Simulation summary

Q: What does DFT (r2SCAN) give for InSbSe3 (Cmc21)?
A: The electronic permittivity by r2SCAN is 11.79.

Task: estimate the DFT (r2SCAN) result for Ba6Sc2Al4O15 (P2/c).
Answer: electronic permittivity by r2SCAN 3.63

Q: What does DFT (r2SCAN) give for hexagonal InGa₂N₃ (indium gallium nitride) (P6₃mc, #186)?
A: The electronic permittivity by r2SCAN is 6.38.
Experimentally, InGa2N3 (alloy, P63mc) has an electronic permittivity of 5.48 (film, NIR-UV spectroscopic ellipsometry).

Task: estimate the DFT (r2SCAN) result for 2H-CuAlO₂.
Answer: electronic permittivity by r2SCAN 5.27
In the lab, CuAlO2 (R-3m) shows an electronic permittivity of 5.1 (single crystal, in the basal plane, fit to refractive-index dispersion from interference fringes).

Q: What does DFT (r2SCAN) give for monoclinic Mg15 Pb1 S8 Te8 (C2, #5)?
A: The electronic permittivity by r2SCAN is 4.84.

Q: What does DFT (r2SCAN) give for rhombohedral GeTe?
A: The electronic permittivity by r2SCAN is 36.93.
Experiment gives GeTe (R3m) an electronic permittivity of 36 (295 K).

Task: estimate the DFT (r2SCAN) result for olivine-type CaYGaO₄.
Answer: electronic permittivity by r2SCAN 3.42

Task: estimate the DFT (r2SCAN) result for Zn3SeS2 (Cc).
Answer: electronic permittivity by r2SCAN 5.76

Q: What does DFT (r2SCAN) give for rhombohedral SrSnO₃ (strontium tin oxide) (R-3, #148)?
A: The electronic permittivity by r2SCAN is 3.55.

Q: What does DFT (r2SCAN) give for orthorhombic C4 O4 Ru1 (Ibam, #72)?
A: The electronic permittivity by r2SCAN is 3.57.

Task: estimate the DFT (r2SCAN) result for orthorhombic Cd₂ZnSe₃ (cadmium zinc selenide) (Cmc2₁, #36).
Answer: electronic permittivity by r2SCAN 6.40

Q: What does DFT (r2SCAN) give for Sr6CdHf(BO3)6 (R-3)?
A: The electronic permittivity by r2SCAN is 3.12.

Q: What does DFT (r2SCAN) give for monoclinic S3 Sb1 Sc1 (P2₁/m, #11)?
A: The electronic permittivity by r2SCAN is 8.15.

Task: estimate the DFT (r2SCAN) result for rhombohedral Bi₂SnS₄ (bismuth tin sulfide) (R-3m, #166).
Answer: electronic permittivity by r2SCAN 13.03

Task: estimate the DFT (r2SCAN) result for monoclinic ordered Zn₂Sn₀.₁₂₅Si₀.₈₇₅O₅ (Cm, #8).
Answer: electronic permittivity by r2SCAN 2.82

Q: What does DFT (r2SCAN) give for monoclinic AlF₃ (aluminum fluoride) (C2/m, #12)?
A: The electronic permittivity by r2SCAN is 1.84.